Computed values

When chalcopyrite CuInS2 [I-42d] (+3% biaxial strain in the (001) plane, other dimensions held) is calculated with HSE06 (remark: without LO-TO splitting), the ω_max(Γ) is 308 cm⁻¹. When unstrained CuInS2 (I-42d) is measured, the highest zone-centre phonon is 328 cm⁻¹ (infrared spectroscopy).